{"compound": "In₃AsSe₃", "space_group": "Cm, #8", "method": "r2SCAN+rVV10", "theoretical bandgap energy [eV]": 0.44}
{"compound": "sulvanite-type NbCu₃S₄", "system": "start: r²SCAN, carriers: holes", "method": "G₀W₀@r2SCAN, with spin-orbit coupling where it matters, at 300 K", "hole DOS effective mass (G0W0) [mₑ]": 1.26}
{"compound": "Sb2Po3", "space_group": "R-3m", "method": "r2SCAN+D4", "theoretical difference between the minimum direct gap and the fundamental band gap of the freestanding monolayer [eV]": 0.26, "ionisation energy of a free-standing layer [eV]": 4.58, "vacuum potential step across an isolated monolayer [eV]": 0.00, "theoretical E_g(monolayer) − E_g(bulk) [eV]": 0.36, "isolated-layer net areal moment density m/A [μB per nm²]": 0}
{"compound": "In₃CdAs₃Te", "space_group": "R3m, #160", "method": "r2SCAN+rVV10", "ρ [g cm⁻³]": 5.65, "formation energy with respect to competing phases [meV/atom]": 50, "cohesive energy per atom [eV per atom]": 2.96}
{"compound": "Al₂YNdO₆", "space_group": "P2₁/m, #11", "method": "r²SCAN", "remark": "4f moments left out", "net magnetization [μ_B/atom]": 0.00}
{"compound": "gahnite (Al₂ZnO₄)", "method": "r²SCAN", "bulk modulus B_0 [GPa]": 206, "measured": "bulk modulus 201.7 GPa"}
{"compound": "TaZn₃N₄", "space_group": "Pmn2₁, #31", "method": "r²SCAN", "E_f [eV per atom]": -0.38}
{"compound": "KCu6O8", "space_group": "Pmmm", "method": "r²SCAN", "cell volume per atom [A^3/atom]": 13.0}
{"compound": "pyrochlore Y₂Ge₂O₇", "space_group": "Fd-3m, #227", "method": "r2SCAN+rVV10", "cell volume per atom [A^3/atom]": 11.0, "measured": "Y2Ge2O7 (P43212): volume 13.01 Å³/atom (295 K, diffraction)"}
{"compound": "MgSrSbI", "space_group": "P3m1, #156", "method": "r²SCAN", "shear modulus [GPa]": 15, "modulus of elasticity [GPa]": 38}
{"compound": "AuGe7V16O48", "space_group": "P1", "method": "r2SCAN+U", "E_f [eV per atom]": -2.16}
{"compound": "RbY₃C₅N₁₀", "space_group": "C2/c, #15", "method": "r²SCAN", "E_f [eV per atom]": -0.89}